First-principles data

Within HSE06+D3, CH₃Br (Cmc2₁) is found to have a lattice parameter a of 6.637 Å, a unit-cell parameter b of 5.360 Å, a c-axis length of 7.834 Å, a density of 2.263 g/cm3 and an avg. NN distance rNN of 1.256 Å.
TaTiCo₆ (Pmm2) (biaxial ε∥ = -1%, (001) plane) was studied in DFT-PBEsol, where its lattice parameter a equals 4.016 Å, its unit-cell parameter b equals 4.982 Å, its c-axis length equals 4.557 Å, its density equals 10.61 g/cm3, its avg. NN distance rNN equals 2.443 Å and its minimum first-shell coordination distance d_min of Ti equals 2.486 Å.
ordered BaZnGe₀.₅Sn₀.₅ (P6̄m2) (uniaxial strain ∥ [0001]: -3%) was studied in DFT (r2SCAN), where its lattice parameter a equals 4.595 Å, its c-axis length equals 9.610 Å, its density equals 5.639 g/cm3, its avg. NN distance rNN equals 2.944 Å, its minimum first-shell coordination distance d_min of Zn equals 2.653 Å and its largest Zn–ligand distance in the first coordination shell equals 2.653 Å.
FeSi (Pm-3m) (+1% biaxial strain in the (111) plane) was studied in DFT (r2SCAN), where its lattice parameter a equals 2.736 Å, its density equals 6.804 g/cm3, its avg. NN distance rNN equals 2.339 Å, its minimum first-shell coordination distance d_min of Fe equals 2.339 Å, its largest Fe–ligand distance in the first coordination shell equals 2.380 Å and its ε⊥ (normal to the (111) plane) equals -0.919 %. Experiment gives FeSi (Pm-3m) a = 2.77 Å (film, X-ray diffraction). Experiment gives unstrained FeSi (FeSi type, P213) a density of 6.171 g/cm³ (X-ray).
MgVI₄ (P2/m) was studied in r2SCAN+D3(BJ), where its lattice parameter a equals 6.808 Å, its unit-cell parameter b equals 4.116 Å, its c-axis length equals 7.107 Å, its density equals 4.860 g/cm3, its avg. NN distance rNN equals 2.864 Å and its ∠(a, c) of the conventional cell equals 90.01 deg.
Within DFT (r2SCAN), PbCd₂SnSe₄ (Pmmm) is found to have a lattice parameter a of 4.161 Å, a unit-cell parameter b of 5.887 Å, a c-axis length of 8.372 Å, a density of 7.017 g/cm3 and an avg. NN distance rNN of 2.929 Å.
cyclododecasulfur (sulphur) was studied in r2SCAN+D3(BJ), where its lattice parameter a equals 4.629 Å, its unit-cell parameter b equals 9.108 Å, its c-axis length equals 14.53 Å, its density equals 2.085 g/cm3 and its avg. NN distance rNN equals 2.050 Å. When S (Pnnm) is measured, a = 4.725, b = 9.104, c = 14.532 Å (diffraction, on the paper's own axes) and the density is 2.04 g/cm³ (cyclododecasulfur (S12), orthorhombic, single crystal).
CuSn₂Sb₃ (Cm) (biaxial ε∥ = -1%, (001) plane) was studied in DFT (r2SCAN), where its lattice parameter a equals 7.659 Å, its unit-cell parameter b equals 13.29 Å, its c-axis length equals 7.781 Å, its density equals 5.918 g/cm3, its avg. NN distance rNN equals 2.658 Å and its minimum first-shell coordination distance d_min of Cu equals 2.513 Å.
Within hybrid DFT (HSE06), gamma-magnesium hydride (uniaxial strain ∥ [010]: -1.6%) is found to have a lattice parameter a of 4.499 Å, a unit-cell parameter b of 5.310 Å, a c-axis length of 4.895 Å, a density of 1.495 g/cm3, an avg. NN distance rNN of 1.896 Å and a minimum first-shell coordination distance d_min of H of 1.896 Å. Experiment gives MgH2 (Pbcn) a = 4.521, b = 5.438, c = 4.934 Å (295 K, powder diffraction, on the paper's own axes). Experiment gives unstrained MgH2 (P42/mnm) a density of 1.45 g/cm³.
KGaBr6 (P1) (-3% uniaxial strain along [001]) was studied in DFT (r2SCAN), where its lattice parameter a equals 6.425 Å, its unit-cell parameter b equals 6.764 Å, its c-axis length equals 7.149 Å, its density equals 3.236 g/cm3, its avg. NN distance rNN equals 2.490 Å and its minimum first-shell coordination distance d_min of K equals 3.396 Å.
Cu₃AgNb₄O₁₂ (P1) was studied in DFT (r2SCAN), where its lattice parameter a equals 5.216 Å, its unit-cell parameter b equals 5.619 Å, its c-axis length equals 7.766 Å, its density equals 6.310 g/cm3, its avg. NN distance rNN equals 1.937 Å and its minimum first-shell coordination distance d_min of O equals 1.867 Å.
Ti3MoRu3Co (P4mm) was studied in DFT-PBEsol, where its lattice parameter a equals 3.010 Å, its c-axis length equals 12.24 Å, its density equals 9.014 g/cm3, its avg. NN distance rNN equals 2.598 Å, its minimum first-shell coordination distance d_min of Ru equals 2.611 Å and its largest Ru–ligand distance in the first coordination shell equals 3.209 Å.